Simulation summary

When a neutral phosphorus vacancy (VP) in Ba2AuP (No. 166) (28-atom cell) is calculated with r2SCAN, the mean outward displacement of first-shell atoms from the defect site is 0.201 Å and the maximum host-atom displacement is 0.201 Å.

When a neutral silicon vacancy (VSi) in Ca3CuIn3Si2 (No. 157) (27-atom cell, from the pure elements) is calculated with HSE06 (remark: doubtful: it includes the strain energy of another functional's geometry), the E_f is 0.62 eV.

When the neutral copper interstitial (Cu_{i}) in WOI3 (No. 136) (40-atom cell, from the pure elements) is calculated with rVV10 (remark: doubtful: the cells may be in different spin or electronic states, so their differences needn't come from the stated change), the E_f is 0.05 eV.

We ran r2SCAN+SOC on the (100) surface of BaAuSn (No. 44) (4.9 Å film) and found that its calculated bandgap is 0.18 eV.

When a 2D sheet of IrPS3Se (No. 12) (2 layers) is calculated with HISS+SOC, the E_vac − E_VBM is 6.79 eV.

When a neutral zirconium antisite on the palladium site (ZrPd) in Zr2Nb2Pd (No. 139) (25-atom cell) is calculated with PBEsol, the average DOS within approximately ±0.4 eV of the Fermi level is 1.055 states/eV per atom.

When Cl substituting for S in AgSO4 (P-1) (1 in 6) is calculated with PBEsol, the average DOS within approximately ±0.4 eV of the Fermi level is 0.316 states/eV per atom.

When the (11-20) surface of Fe2CoNi (No. 160) (3.7 Å film) is calculated with r2SCAN, the surface energy γ is 2.35 J/m^2.

When Zr substituting for Ti in TiWNiCu (P4mm) (12.5% Zr) is calculated with PBEsol (remark: doubtful: the average over energy may be far from the value at the Fermi level itself, and can even change the other way), the average DOS within approximately ±0.4 eV of the Fermi level is 0.906 states/eV per atom.

We ran r2SCAN on a (001)-cut slab of LaZn2In (about 8 Å thick (on the ordered crystal's own axes), with Al for the outermost In) and found that its average DOS within approximately ±0.2 eV of the Fermi level is 0.558 states/eV per atom.

When Sc5GeS4 (No. 87) is calculated with PBEsol, the average DOS within approximately ±0.2 eV of the Fermi level is 0.421 states/eV per atom, the Voigt–Reuss–Hill shear modulus is 62.19 GPa, the Young's modulus (Voigt–Reuss–Hill average) is 155.1 GPa, the C11 is 217.9 GPa, the C12 is 54.61 GPa and the C13 is 29.49 GPa.

We ran HSE06 on the (10-10) surface of Ca3Pt2In3 (No. 189) (6.4 Å film) and found that its calculated bandgap is 0.00 eV.

We ran PBEsol+D3 on a silver-on-bismuth substitution (AgBi) in Bi2S3O12 (No. 15) (1 in 4) (remark: doubtful: it includes the strain energy of another functional's geometry) and found that its substitution energy E_sub is 4.95 eV.

We ran r2SCAN on Na3Ba3AsSb2 (No. 189) and found that its me* is 0.27 m₀.

When a sheet of SnAt2 (P63mc) (1 layer) is calculated with r2SCAN, the EA is 3.71 eV.

When TiMo3S5Se3 (No. 8) is calculated with r2SCAN+D3(BJ), the average DOS within approximately ±0.4 eV of the Fermi level is 0.291 states/eV per atom.

When HfSnPtS6 (No. 149) is calculated with HISS, the calculated bandgap is 2.58 eV.

When a 2D sheet of As2S2Se (No. 14) (2 layers) is calculated with HISS, the EA is 3.59 eV.

We ran vdW-DF2 on the (11-20) surface of Ti2Ru4PtAl3 (R3m) (8.5 Å film) and found that its calculated bandgap is 0.00 eV.

We ran r2SCAN on a carbon-on-germanium substitution (CGe) (site 4 of 4) in SnGe2Te3 (No. 8) (1 in 12) and found that its substitution energy E_sub is 4.10 eV.

When SnGeTe2 (No. 160) is calculated with PET-OMat-S (machine-learned potential) (remark: doubtful: it includes the strain energy of another functional's geometry), the formation energy is -0.16 eV atom⁻¹.

When a hydrogen-on-oxygen substitution (HO) (site 2 of 2) in ramsdellite titania (No. 62) (1 in 16) is calculated with HSE06, the calculated largest eigenvalue gap in the neighborhood of the Fermi level is 2.689 eV, the calculated gap between the highest occupied and lowest unoccupied levels is 1.060 eV, the net magnetic moment of the simulation cell (spin only) is 1 μB and the maximum spin magnetic moment on a single atom is 0.429 μB. Experimentally, undoped TiO2 (I41/amd) has a band gap of 3.4 eV.

When Be incorporated on the Ag sublattice in chalcopyrite AgAlTe2 (1 out of 10) is calculated with HSE06, the calculated gap between the highest occupied and lowest unoccupied levels is 0.000 eV.

We ran PBEsol on the (11-20) surface of AgCu3 (No. 166) (6.6 Å film) and found that its surface energy γ is 1.43 J/m^2.